Calculated properties

rSCAN run on red copper oxide (Cu2O) (Pn-3m, no. 224), point defect N_O, 1 in 8 finished: calculated max. energy gap near EF = 0.875 eV, calculated gap between the highest occupied and lowest unoccupied levels = 0.000 eV; vs experiment: undoped Cu2O (cuprite, Pn-3m): band gap = 2.17 eV (single crystal, 1.2 K, optical absorption)